Relaxed structures from a DFT study of interstitial P in YOF (R-3m)

They can include metastable forms and reference structures, such as a clean host or a free molecule. Learned potentials proposed many of the starting structures, and made any amorphous part.

A periodic cell (F22O22PY22, charge +5), relaxed in DD-RSH-CAM with forces of up to 0.16 eV/Å left:
67
Lattice="7.5924 -6.5752 0 -7.5924 -2.1917 6.2998 -1.8981 -7.6711 -6.2998" pbc="T T T"
F 0.003 -8.977 -5.709
Y 1.863 -9.923 -4.589
Y 3.798 -13.241 -4.534
Y -1.894 -9.854 -4.539
O 3.737 -11.028 -4.05
O 1.903 -7.745 -4.063
O -0.052 -11.053 -4.024
O -1.849 -7.73 -4.036
O 1.85 -9.903 -2.371
O -0.012 -13.275 -2.299
O -5.648 -9.908 -2.31
O -1.917 -9.915 -2.325
O 5.601 -9.868 -2.28
O -3.809 -6.65 -2.316
O 0.034 -6.578 -2.325
Y 3.683 -11.008 -1.878
Y 0.02 -4.383 -1.924
Y 0 -10.989 -1.82
Y -5.609 -7.719 -1.755
Y -1.89 -7.721 -1.808
Y 1.855 -7.737 -1.792
Y -3.753 -10.92 -1.736
Y 5.519 -7.735 -1.709
Y -1.53 -14.165 -1.158
F -1.925 -5.478 -1.027
F 1.812 -12.122 -0.757
F 0.035 -8.85 -0.786
F -3.815 -8.846 -0.703
F 3.673 -8.759 -0.652
F -1.82 -12.075 -0.587
F -7.484 -8.896 -0.585
F 1.827 -5.477 -0.62
F -0.149 -4.007 0.323
F -1.813 -7.716 0.475
F -0.003 -10.953 0.631
F -3.8 -11.005 0.67
F 5.713 -7.862 0.669
F -3.996 -4.453 0.657
F 3.723 -4.445 0.732
F 1.703 -7.623 0.824
F -1.877 -14.308 0.911
F -5.372 -7.497 0.918
Y -1.96 -5.024 1.03
Y -0.078 -8.924 1.464
Y -5.889 -5.406 1.629
Y -3.779 -8.933 1.678
Y -1.995 -12.074 1.806
Y -7.546 -8.85 1.809
Y 3.711 -8.731 1.759
Y 1.96 -5.496 1.755
O -0.392 -6.131 2.105
O -7.628 -6.562 2.204
O -1.89 -9.915 2.286
O 3.782 -6.617 2.293
O -1.969 -3.357 2.3
O 1.729 -9.825 2.389
O -2.791 -6.74 2.517
P -1.401 -6.676 3.107
O -0.724 -7.939 3.601
O -5.51 -5.647 3.83
O -3.893 -8.778 3.958
O -1.56 -5.707 4.263
Y -5.435 -3.508 4.566
Y -3.905 -6.776 4.812
F -7.543 -3.912 4.99
F -3.659 -4.544 5.495
F -1.981 -7.812 5.78
